DFT results

DFT (PBEsol) run on TaSnS4, sheet finished: density of states within about 0.2 eV of the Fermi energy = 0.415 states/eV per atom
DFT (PBEsol) run on Ga2Al2SnO8 [C2/m] finished: formation enthalpy = -2.36 eV atom⁻¹
PET-OMAD-S (machine-learned potential) run on Ag3KSe2 [No. 12], (010) in-plane biaxial strain of +3% finished: atomic volume = 24.0 Å^3/atom; vs experiment: unstrained Ag3KSe2 (C2/m): volume = 23.98 Å³/atom (diffraction)
r²SCAN+rVV10 run on Mo3Ag [No. 221] finished: lowest ω_opt(Γ) (< 0 if imaginary) = 162.0 1/cm
DFT (PBE) run on AgCu2Al [P3m1] finished: theoretical density = 7.632 g/cm³, average nearest-neighbour interatomic distance = 2.562 Å, a-axis lattice constant = 4.281 Å, c lattice constant = 10.78 Å, average nearest-neighbor distance at the 14-coordinate Al site = 2.828 Å
r2SCAN meta-GGA run on WTaCN [No. 156] finished: density of states within about 0.4 eV of the Fermi energy = 0.274 states/eV per atom
DFT (PBE) run on AlGaPSb [No. 160] finished: bulk modulus B = 61 GPa
r2SCAN meta-GGA run on ZnY [No. 166] finished: calculated band gap = 0.00 eV; vs experiment: ZnY (Pm-3m): band gap = 0 eV (a metal, no gap)